TiCo2Bi (Fm-3m) was studied in PET-OMat-S (machine-learned potential), where its volume equals 15 Å³ per atom.

Within GGA-PBE, InGaP2 (Cm) is found to have a formation energy of -0.3 eV per atom.

Within GGA-PBEsol, ferroelectric LiTaO3 (R3c) (-1.6% uniaxial strain along [0001]) is found to have a lattice constant a of 5.164 Å, a lattice constant c of 13.55 Å, a density of 7.509 g/cm³, a mean distance to the nearest neighbour of 1.941 Å, a shortest distance from Li to its first shell of neighbours of 2.037 Å and a longest distance from Li to its first shell of neighbours of 2.281 Å. As measured, unstrained LiTaO3 (R3c) has a density of 7450 kg/m³ (single crystal, trigonal 3m). As measured, unstrained LiTaO3 (rhombohedral, R3c) has a = 5.153, c = 13.755 Å.

Within GGA-PBEsol, yttrium niobate (Cmmm) (external pressure of 4.5 GPa) is found to have a volume of 13 Å³ per atom. In the lab, YNbO4 (C2/c) at ambient pressure shows a volume of 12.22 Å³/atom (diffraction).

sulvanite-type copper tantalum sulfide was studied in HSE, where its theoretical band gap equals 3.0 eV. When Cu3TaS4 (P-43m) is measured, the band gap is 2.75 eV (sulvanite).

GaAl3P2Sb2 (P-4m2) (+1% biaxial strain in the (001) plane) was studied in GGA-PBE, where its hole mass (harmonic mean over directions) equals 0.193 m_e, its energy relative to the unstrained cell equals 1.444 meV/atom and its mean in-plane stress, positive in tension equals 0.949 GPa.

Within BLYP, NbLi3S4 (P-43m) is found to have a shear modulus (Hill average) of 6.16 GPa, a Young's modulus (Hill average) of 15.33 GPa, an elastic constant C11 of 27.09 GPa, an elastic constant C12 of 1.44 GPa and an elastic constant C44 of 3.59 GPa.

CuPt-type Ga2SbAs was studied in DFT-LDA, where its volume equals 25 Å³ per atom.